Simulation summary

formula  symmetry  functional  average volume per atom [Å³ per atom]  lab value
tetragonal W-Ru-Ni compound WRu$_2$Ni  I4/mmm, #139  r2SCAN  13.4  -
cubic perovskite BaNbO$_3$  Pm-3m, #221  rSCAN  14.0  volume 13.18 Å³/atom (diffraction)
Cd5S2Te3  I-4m2  LAK  32.7  -
rhombohedral CsIrTe$_2$ (cesium iridium telluride)  R-3m, #166  r2SCAN  31.0  -